DFT results

crystal & symmetry & system & theory & remark & result & measured \\
\hline
ordered PdIn0.5Ga0.5 & P4/mmm & - & GGA-PBEsol & doubtful & D(E) averaged from about 0.2 eV below to about 0.2 eV above EF 0.417 states/eV per atom; average electron speed at the Fermi level 6.678 10⁵ m/s; intraband plasma frequency ωp (E ∥ c) 6.644 eV & - \\
YScIn2N4 & Pmm2 & uniaxial strain ∥ [001]: -1% & evGW0@r²SCAN & - & theoretical band gap Eg 2.41 eV & - \\
KFeO6Cl & P312 & - & PBEsol+U+SOC & doubtful: the run may have ended in a false, metastable or unconverged electronic or spin state & largest local magnetic moment (spin contribution) 2.216 Bohr magnetons; maximum absolute local orbital moment 0.655 Bohr magnetons & - \\
NbNi6Ga & P-6m2 & - & GGA-PBEsol & - & D(E) averaged from about 0.2 eV below to about 0.2 eV above EF 0.459 states/eV per atom; VRH shear modulus G 83.13 GPa; isotropic Young's modulus in the Voigt–Reuss–Hill (VRH) scheme 221.6 GPa; elastic constant C11 352.7 GPa; elastic constant C12 165.6 GPa; elastic constant C13 139.6 GPa & - \\
Al2SnSe & I-42d & +1% (110) biaxial strain & evGW0@r²SCAN & - & theoretical Eg (direct) 1.767 eV & - \\
LiTlCl2 & Cmcm & - & r²SCAN & - & orientationally averaged effective hole mass (harmonic average) 1.083 m_0 & - \\
Ag2FeVS4 & Amm2 & - & GGA-PBEsol & not the ground state & volume 19.8 Å^3/atom & - \\
quartz-type aluminum arsenate & - & +1.5% (0001) biaxial strain & r²SCAN & - & volume 14.1 Å^3/atom & unstrained AlAsO4 (P3121): volume = 13.66 Å³/atom (diffraction) \\